With r2SCAN+D4, we obtain for a sheet of AlCl3 (C2/m) (1 layer) a cleaving energy of 0.16 J/m². Calculations on the neutral point defect V_Te (next to 2 Pd, 1 Pt and 1 Te) in PtPdTe4 (P2_1/c) (supercell size: 24 atoms, reference: pure elements) with PET-MAD-S 1.6 (machine-learned potential) yield a formation energy E_f of 0.83 eV. With DFT (PBE), we obtain for B6N3As2P (P31m) a polycrystalline shear modulus in the Voigt-Reuss-Hill approximation of 133.5 GPa, an E_VRH of 324.8 GPa, a largest normal-mode wavenumber at the simulation cell's Brillouin-zone center of 945.3 cm^-1, a mixing energy relative to B2NP and B2NAs in the P3m1 structure of 0.258 meV/atom, a polycrystalline Poisson's ratio ν (Hill average) of 0.217 and an empirically predicted hardness H_V of 20.15 GPa. With PET-MAD-S 1.6+D3(BJ) (machine-learned potential), we obtain for Bi3SbSe3Te3 (Pm) (remark: without LO-TO splitting) a maximum zone-center phonon frequency (no LO-TO splitting) of 181 cm^-1. With DFT (PBEsol), we obtain for B2AlAsSb2 (11-20) (P3m1) (7.6 Å slab) a mean distance to the closest neighbouring atom of 2.197 Å, a vertical distance between the film's topmost and bottommost nuclei of 6.611 Å and a shortest interatomic distance d_min of 2.019 Å. With SevenNet-0 (machine-learned potential), we obtain for InGaPAs (I2_12_12_1) a v_t (polycrystal) of 2.275 km/s and a Debye temperature Θ_D from the average sound velocity of 259.9 K. Calculations on MoCo2B4 (1 0 0) (Immm) (6.0 Å slab) with SevenNet-0 (machine-learned potential) yield a surface formation energy of 2.52 J/m². Calculations on GaBP2 (R3m) with DFT (PBEsol) (remark: without LO-TO splitting) yield a maximum zone-center phonon frequency (no LO-TO splitting) of 722 cm^-1. With DFT (PBEsol), we obtain for FeBiI (1 0 0) (Pmn2_1) (9.3 Å slab) a spin polarization near the Fermi level of -31.16 % and a maximum spin magnetic moment on a single atom of 2.246 μ_B. Calculations on the (11-20) surface of α-LiGaO2 (R-3m) (8.7 Å film) with r2SCAN+D4 yield a VBM depth below vacuum of 6.24 eV. Calculations on wurtzite MgO (P63mc) with HSE06@PBE yield a calculated largest spacing between adjacent energy levels near the Fermi level of 5.062 eV and a calculated highest occupied to lowest unoccupied eigenvalue gap of 5.062 eV. When MgO (rock-salt, Fm-3m) is measured, the band gap is 8.0 eV (approximate value). With DFT (PBE), we obtain for HfZr3O8 (Immm) a unit-cell edge length a of 6.512 Å, a lattice parameter b of 6.914 Å and a lattice parameter c of 6.922 Å. With r2SCAN meta-GGA, we obtain for the point defect P_N (site 3 of 4) in Hf4Ti3N7 (R-3m) (4.76% P-doped) a N(E) within ~0.4 eV of E_F of 0.353 states/eV per atom. Calculations on the point defect In_Al (site 2 of 3) in Ru8CuAl7 (I4/mmm) (1 in every 14 substituted) with DFT (PBEsol) yield a ΔE_sub of 1.93 eV. Calculations on CaZn2Sb2 (11-20) (P-3m1) (8.8 Å slab) with DFT (PBE) (remark: doubtful: it includes the strain energy of another functional's geometry) yield a surface formation energy of 0.42 J/m². Calculations on the neutral point defect W_Se in WMoSe2S2 (P-6m2) (24-site supercell) with DFT-LDA (remark: doubtful) yield a M_tot per cell of 0.219 μ_B and a maximum spin magnetic moment on a single atom of 0.114 μ_B. With PBE+D3(BJ), we obtain for a sheet of ReSSe (P-1) (2 layers) a cleaving energy of 0.51 J/m². Calculations on an isolated sheet of AlTaTe4 (P2/m) (N = 2 layers) with r2SCAN meta-GGA yield an electron work function of 5.08 eV. Calculations on Cd4As2S (P3m1) with r2SCAN meta-GGA yield a N(E) within ~0.2 eV of E_F of 0.063 states/eV per atom. With SCAN, we obtain for Mg2AsCl (11-20) (R3m) (8.7 Å slab) a calculated band gap of 1.26 eV. Calculations on an isolated sheet of BiSbS3 (Cm) (layer count 1) with PBE+D3(BJ) yield a cleaving energy of 0.34 J/m². Calculations on an isolated sheet of ZrSnS2Se2 (Pm) (N = 2 layers) with HSE03 (remark: doubtful: so small a gap may close between the k-points) yield a calculated band gap of 0.04 eV. Calculations on Pb3CdSeTe3 (Pmmm) with DFT (PBEsol) yield a unit-cell edge length a of 4.405 Å, a lattice parameter b of 6.273 Å, a lattice parameter c of 8.775 Å, a mass per unit volume of 8.189 g/cc, a mean distance to the closest neighbouring atom of 3.052 Å and a mean Pb–neighbor distance (6 nearest neighbors) of 3.145 Å. With SCAN, we obtain for Ta2NbVO10 (Pm) (remark: doubtful) a CBM effective mass of 1.97 m_e. Calculations on L12 FeNi3 with DFT (PBEsol) (remark: doubtful: the cell and its end members may not have kept one structure) yield an alloy formation energy referenced to the Fm-3m phases of nickel and iron of -96.08 meV/atom. Calculations on rutile GeO2 (P42/mnm) with PBE+rVV10L yield a calculated band gap of 1.50 eV. Experiment gives GeO2 (P42/mnm) a band gap of 4.68 eV (rutile, 10 K, optical absorption). Calculations on HfTiGeSi3 (C2) with DFT-LDA yield a N(E) within ~0.2 eV of E_F of 0.339 states/eV per atom. With optB88-vdW, we obtain for ZrTiSi4 (Amm2) a N(E) within ~0.2 eV of E_F of 0.219 states/eV per atom. Calculations on the (110) surface of rutile ZnF2 (P42/mnm) (6.8 Å film) with r2SCAN meta-GGA yield a mean distance to the closest neighbouring atom of 1.967 Å, a vertical distance between the film's topmost and bottommost nuclei of 6.222 Å and a shortest interatomic distance d_min of 1.926 Å. With DFT (PBEsol), we obtain for Si substituting for As in K4HgPAs (R3m) (1 in 4) a unit-cell edge length a of 5.651 Å, a lattice parameter c of 27.35 Å, an average distance from the dopant atom to the nearest neighboring atom of 2.436 Å and a change in cell volume per atom of 0.640 %. With DFT (PBE), we obtain for the point defect S_C in LaB4C2 (Amm2) (1 in every 8 substituted) a ΔE_sub of -0.19 eV. Calculations on Ga3AlP3Sb (Pmm2) with PW91 (remark: doubtful) yield a CBM effective mass of 0.17 m_e.